First-principles data

Crystal & Space group & System & Functional & Remark & Result & experiment \\
\hline
CdSnP8O22 & P-1 & - & r2SCAN & - & volume 13.9 Å³ per atom & - \\
tetragonal In$_{7}$Cd$_{6}$Ag$_{4}$Li$_{3}$S$_{20}$ & I$\bar{4}$ & - & r2SCAN & - & bulk modulus 51 GPa & - \\
orthorhombic ZnMg$_{3}$O$_{4}$ & Cmmm & - & r2SCAN & - & shear modulus 118 GPa; Young's modulus 288 GPa & - \\
orthorhombic perovskite LuNdO$_{3}$ & - & - & r2SCAN & - & energy of formation -3.73 eV per atom & - \\
monoclinic GaLi$_{2}$BS$_{4}$ & Pc & - & HSE06 & - & calculated least direct gap 4.38 eV; calculated band gap with spin-orbit coupling 4.36 eV; density 2.66 g/cm³; energy above competing phases 21 meV/atom & - \\
Ti3RuO8 & Immm & - & r2SCAN & - & shear modulus 110 GPa; Young's modulus 286 GPa & - \\
monoclinic trivanadium heptoxide & P2$_{1}$/c & - & r2SCAN+U & - & energy of formation -2.34 eV per atom & V3O7 (C2/c): formation enthalpy -2327.9 kJ/mol, or -2.4127 eV/atom (298 K) \\
monoclinic Pt$_{3}$W & C2/m & (001) face & r2SCAN & - & surface energy 1.38 J/m² & - \\
triclinic Ti$_{7}$MgLu$_{15}$SbO$_{40}$ & P1 & - & r2SCANh & - & energy of formation -3.53 eV per atom & - \\
orthorhombic Ga$_{2}$Ba$_{5}$ & Ibam & (100) face & PBEsol & - & work function 2.30 eV & - \\
monoclinic NbO$_{5}$As & Cc & neutral missing oxygen atom & r2SCAN & - & change of the net moment by a vacancy 0.00 μB & - \\
Ir3Si4 & I4122 & - & PBEsol & - & energy of formation -0.58 eV per atom & - \\
cubic InSi$_{23}$ & Pm$\bar{3}$n & (111) face & r2SCAN & on the Si side of (111), next to Si & barrier to splitting gaseous N2 in r2SCAN 1.85 eV & - \\
orthorhombic K$_{2}$VO$_{8}$P$_{2}$ & P2$_{1}$2$_{1}$2$_{1}$ & - & derived from the filling of voids (a learned potential's choice of filling) & - & capacity on filling it with Li 82 mAh/g & - \\
tetragonal Ga$_{8}$CoZr$_{2}$ & P4/mmm & - & r2SCAN & - & net moment 0.00 μB per atom & - \\
Lu3Bi(BO3)4 & R3 & - & r2SCAN & - & energy of formation -2.97 eV per atom & - \\
monoclinic manganese niobate & P2$_{1}$/c & - & r2SCAN & - & net moment 0.00 μB per atom & - \\
hexagonal BaSi$_{4}$O$_{9}$ & P$\bar{6}$c2 & - & HSE06 & - & calculated least direct gap 6.40 eV; calculated band gap with spin-orbit coupling 6.19 eV & - \\
orthorhombic ZnThAsN & Pmmn & - & r2SCAN & - & calculated band gap 0.93 eV & - \\
tetragonal Al$_{2}$Pd$_{2}$Mg & P4/mbm & - & r2SCAN & - & shear modulus 54 GPa; Young's modulus 142 GPa & - \\
VWNi2B2 & Cm & - & r2SCAN & - & density 10.50 g/cm³; cohesive energy 6.21 eV/atom; states at Fermi level 0.49 per eV per atom & - \\
orthorhombic strontium zinc oxide & Pnma & - & r2SCAN & - & calculated least direct gap 2.77 eV & SrZnO2 (Pnma): band gap 3.95 eV (nanostructure, optical absorption edge) \\
monoclinic SnGeF$_{4}$ & P2$_{1}$ & - & r2SCAN+rVV10 & - & density 4.63 g/cm³; energy above competing phases 50 meV/atom; cohesive energy 4.16 eV/atom & - \\
triclinic RhY$_{14}$Na$_{2}$O$_{14}$I$_{14}$Br$_{5}$ & P$\bar{1}$ & - & r2SCAN & - & shear modulus 18 GPa; Young's modulus 45 GPa & - \\